Computed values

Compound, Space group, Case, Method, Remark, Result, expt.
WMo5, P4/mmm, -0.8% uniaxial strain along [001], EAM (force field), -, volume 15.7 Å3/atom, -
HfZrW2Si2, P-62m, -, PBE, doubtful, electronic density of states near the Fermi level (within about 0.4 eV) 0.815 states/eV per atom, -
L11 NiCu, -, -2.4% uniaxial strain along [1-100], rev-vdW-DF2, -, avg. Fermi velocity vF 3.781 10⁵ m/s, -
Au8S, Immm, started as Imm2, PBEsol, -, volume 18.7 Å3/atom, -
Ba2TiSi2O8, P4bm, "+4.5% biaxial strain in the (001) plane, other dimensions held", PBE, doubtful, electron effective mass 3.19 m₀, -
HfZrTi2O8, Pm, -, SevenNet-l3i5 (machine-learned potential), -, volume 19.2 Å3/atom, -
Mg2SeTe, R3m, -, HSE06@PBE, -, calculated electronic band gap 2.52 eV, -
Al5BN6, P3m1, -, rev-vdW-DF2, doubtful: it includes the strain energy of another functional's geometry, heat of formation -1.38 eV per atom, -
SnCdS2, P4mm, -, vdW-DF-cx, -, volume 23.4 Å3/atom, -
Au, Fm-3m, -, PBEsol, -, electronic density of states near the Fermi level (within about 0.2 eV) 0.295 states/eV per atom; avg. Fermi velocity vF 13.10 10⁵ m/s; single-crystal elastic constant C11 184.0 GPa; single-crystal elastic constant C12 170.3 GPa, "C11 186 GPa (fcc, single crystal, 298 K), C12 157 GPa (single crystal, 298 K, adiabatic)"
FeSb2O4, P42/mbc, -, PET-OMat-S (machine-learned potential), -, volume 16.6 Å3/atom, volume 15.58 Å³/atom (diffraction)
AlBAs2, R3m, +3.6% uniaxial strain along [1-100], GLLB-SC, -, calculated smallest direct gap 0.344 eV, -
MnNiCo6, P4/mmm, -, LDA, doubtful, heat of formation 0.02 eV per atom, -
InSn4, Ccce, -, LDA, -, heat of formation 0.06 eV per atom, -
Re3B, Cmcm, -, MACE-MPA-0 (machine-learned potential), -, volume 12.6 Å3/atom, volume 12.21 Å³/atom (diffraction)
PtCoOSe, R3m, +1.5% uniaxial strain along [11-20], PBE, -, avg. Fermi velocity vF 3.136 10⁵ m/s; strain energy per atom 0.992 meV/atom; σ_uniaxial (tensile > 0) 1.573 GPa, -
ordered W0.8Mo0.2, R-3m, +2% biaxial strain in the (0001) plane, PET-OMAD-S (machine-learned potential), -, volume 16.0 Å3/atom, -
RbCuTe, P4/nmm, -, PET-OMAD-S (machine-learned potential), without LO-TO splitting, top zone-centre optical mode 136 cm⁻¹, -
Li2AsPS6, Cm, +1% biaxial strain in the (100) plane, GW (G₀W₀@PBE), -, calculated electronic band gap 2.92 eV, -
FeSnN2, P3m1, -, r²SCAN, -, calculated electronic band gap 0.00 eV, -
Se (selenium), C2/m, -, r²SCAN+D3(BJ), -, calculated electronic band gap 0.00 eV, Se (P3121): band gap 1.8 eV (298 K)
MoN (molybdenum mononitride), P6_3/mmc, +2% biaxial strain in the (0001) plane, PBE, -, lattice parameter a 2.912 angstrom; cell length c 11.28 angstrom; crystallographic density Dx 8.819 g/cm^3; average nearest-neighbor distance 2.180 angstrom; shortest Mo–X distance (X in the first shell) 2.165 angstrom; longest Mo–neighbour distance in the first coordination sphere 2.223 angstrom, unstrained MoN (hexagonal): density 9.2 g/cm³ (298 K)
HgZnSSe, P3m1, -, Stillinger-Weber (force field), -, volume 23.9 Å3/atom, -
rock-salt vanadium nitride, Fm-3m, -, r²SCAN, without LO-TO splitting, top zone-centre optical mode 380 cm⁻¹, -